First-principles data

With DFT-r2SCAN, we obtain for Sr2Ag2I (space group P-6m2, no. 187) a cell volume per atom of 34 A^3/atom.
Calculations on Y6Se11 (space group Pm, no. 6) with DFT-HSE06 yield a calculated band gap Eg of 0.7 eV.
With DFT-r2SCAN, we obtain for GaI (space group Fm-3m, no. 225) a ρ of 4.59 g/cm^3 and an atomisation energy per atom of 2.34 eV/atom.
Calculations on V6SeS11 (space group Pm, no. 6) with r2SCAN+rVV10 yield a calculated band gap Eg of 0.1 eV.
Calculations on TlTaS3 (space group Cmc21, no. 36) (ISPIN = 1) with DFT-r2SCAN yield a ρ of 5.77 g/cm^3 and an atomisation energy per atom of 4.70 eV/atom.
With DFT-PBE, we obtain for Fe3Co4Al (space group Im-3m, no. 229) a ρ of 7.72 g/cm^3, an energy relative to competing phases of 20 meV/atom, an atomisation energy per atom of 4.97 eV/atom and a DOS(EF) of 0.48 per eV per atom.
With DFT-r2SCAN, we obtain for CuHgSi2O6 (space group Imma, no. 74) a ρ of 2.13 g/cm^3 and an atomisation energy per atom of 5.02 eV/atom.
With DFT-r2SCAN, we obtain for beta-NaFeO2-type LiInS2 a cell volume per atom of 23 A^3/atom. When it is measured, the volume is 22.43 Å³/atom (diffraction).